Calculated properties

Formula & Symmetry & System & Method & Remark & Result & lab value \\
\hline
NaCl-type lanthanum monotelluride & - & (111) in-plane biaxial strain of -3% & DFT (PBE) & - & softest optical mode frequency at q = 0 (negative if unstable) 144.9 1/cm & - \\
ordered Ga$_{0.5}$Al$_{0.5}$P & P3m1, #156 & using the GaAlAs$_{2}$ cell parameters & DFT (PBEsol) & - & nearest-neighbor distance averaged over all atoms 2.452 Å; mean P-site bond distance (CN = 4) 2.456 Å & - \\
VTiSi$_{4}$ & F222, #22 & - & PET-OMat-S (machine-learned potential) & - & bulk modulus K 157 GPa & - \\
TiGe & P6$_{3}$/mmc, #194 & - & DFT (r2SCAN) & doubtful & average Fermi velocity 3.041 10⁵ m/s & - \\
BaPb$_{2}$As$_{2}$ & P-3m1, #164 & - & DFT (PBE) & - & C33 32.88 GPa; C44 17.00 GPa; Poisson's ratio from the Hill-averaged bulk and shear moduli 0.396 & - \\
Pb & Fm-3m & - & DFT (PBE) & - & DOS within ~0.2 eV of E$_{F}$ 0.497 states/eV per atom; average Fermi velocity 14.13 10⁵ m/s & - \\
rock-salt ScN & Fm-3m & +1.5% biaxial strain in the (001) plane & DFT (r2SCAN) & without LO-TO splitting & maximum zone-center phonon frequency (no LO-TO splitting) 331 1/cm & ScN (Fm-3m): highest zone-centre phonon 340.7 cm⁻¹ (film, spectroscopic ellipsometry) \\
Hf$_{3}$AlB$_{8}$ & P6/mmm, #191 & - & DFT (PBEsol) & - & volumetric mass density 9.521 g/cm^3; nearest-neighbor distance averaged over all atoms 2.007 Å; unit cell dimension a 6.187 Å; c-axis length 3.414 Å; mean separation ⟨d⟩ between hafnium and its 12 closest neighbors 2.475 Å; mean separation ⟨d⟩ between aluminum and its 12 closest neighbors 2.458 Å & - \\
Hf2Pd & I4/mmm & -1% biaxial strain in the (001) plane & PBE+SOC & - & DOS within ~0.2 eV of E$_{F}$ 0.634 states/eV per atom; average Fermi velocity 4.496 10⁵ m/s & - \\
ferroelectric lithium niobate & - & 4 GPa & DFT (PBEsol) & doubtful & direction-averaged hole mass m$_{h}$ (harmonic mean) 1.747 m0 & - \\
cobalt monogermanide & Pm-3m, #221 & - & DFT (r2SCAN) & - & C12 127.7 GPa; C44 24.84 GPa; highest spin moment of any atom 0.997 μ_B; Poisson's ratio from the Hill-averaged bulk and shear moduli 0.398; longitudinal sound velocity v$_{l}$ (polycrystalline) 4.993 km/s; S-wave velocity of the polycrystalline material 2.053 km/s & - \\
B$_{2}$PSb & R3m, #160 & +3% (0001) biaxial strain, out-of-plane dimension fixed & MACE-MPA-0+D3(BJ) (machine-learned potential) & - & strain energy per atom 21.79 meV per atom; direction-averaged in-plane stress σ$_{ip}$ (positive for tension) 7.476 GPa & - \\
MoRuRhAl & P4mm, #99 & - & PET-OMat-S (machine-learned potential) & - & volume per atom 14.2 Å3/atom & - \\
hcp sodium & - & - & PET-OMAD-S (machine-learned potential) & - & Voigt–Reuss–Hill shear modulus 2.74 GPa; Young's modulus E in the Hill approximation 7.39 GPa; E − E$_{bcc}$ -1.00 meV per atom; Poisson's ratio from the Hill-averaged bulk and shear moduli 0.347; longitudinal sound velocity v$_{l}$ (polycrystalline) 3.341 km/s; S-wave velocity of the polycrystalline material 1.618 km/s & Na (Im-3m): transverse speed of sound 1620 m/s; Na (bcc, Im-3m): shear modulus 2.52 GPa, Young's modulus 6.8 GPa (298 K), Poisson's ratio 0.315 (90 K), longitudinal speed of sound 3200 m/s, or 3.2 km/s \\
zinc selenide & - & using the ZnS cell parameters & DFT (PBEsol) & - & m$_{e}$* 0.12 m0 & unstrained ZnSe (phase not stated): electron mass 0.17 m_e (300 K, zincblende and wurtzite not distinguished) \\
vanadium monoxide & Pm-3m, #221 & - & DFT (PBEsol) & - & volumetric mass density 5.720 g/cm^3; nearest-neighbor distance averaged over all atoms 1.939 Å; unit cell dimension a 3.878 Å; mean V-site bond distance (CN = 4) 1.939 Å & VO (Fm-3m): density 5.76 g/cm³ (288 to 298 K) \\
Cs$_{2}$RbCl$_{3}$ & P-3m1, #164 & - & DFT (PBEsol) & - & volume per atom 32.4 Å3/atom & - \\
HfNiGe & F-43m, #216 & - & DFT (PBE) & - & m$_{e}$* 0.64 m0 & - \\
alpha-lithium gallate & - & - & DFT (PBEsol) & - & volumetric mass density 5.109 g/cm^3; nearest-neighbor distance averaged over all atoms 2.036 Å; unit cell dimension a 2.914 Å; c-axis length 14.41 Å; mean Ga-site bond distance (CN = 6) 2.003 Å & a = 2.911, c = 14.466 Å (powder); LiGaO2 (phase not stated): density 4187 kg/m³ (single crystal, orthorhombic 2mm) \\
InAlN2 & Pmc21 & - & DFT (PBEsol) & - & softest optical mode frequency at q = 0 (negative if unstable) 92.77 1/cm; average lattice thermal conductivity at 300 K 68.94 W/(m·K); directionally averaged lattice thermal conductivity at 300 K without isotope scattering 69.39 W/(m·K) & - \\
Ag3Pt & Pm-3m & - & WC+SOC & - & DOS within ~0.4 eV of E$_{F}$ 0.349 states/eV per atom & - \\
beryllium & P6$_{3}$/mmc, #194 & - & PET-OMAD-S (machine-learned potential) & - & volume per atom 7.8 Å3/atom & volume 8.11 Å³/atom (diffraction) \\
GaAlBAs3 & P3m1 & +3% biaxial strain in the (11-20) plane & PET-OMat-S (machine-learned potential) & - & volume per atom 21.3 Å3/atom & - \\
TaNb2CN2 & P-6m2 & - & DFT (PBEsol) & - & softest optical mode frequency at q = 0 (negative if unstable) 134.1 1/cm; 300 K lattice-scattering resistivity in the basal plane 12.80 micro-ohm cm; phonon-limited resistivity along the c axis at 300 K 79.25 micro-ohm cm; electron-phonon coupling constant λ 0.282; mean free path of electrons at 300 K 8.116 nm & - \\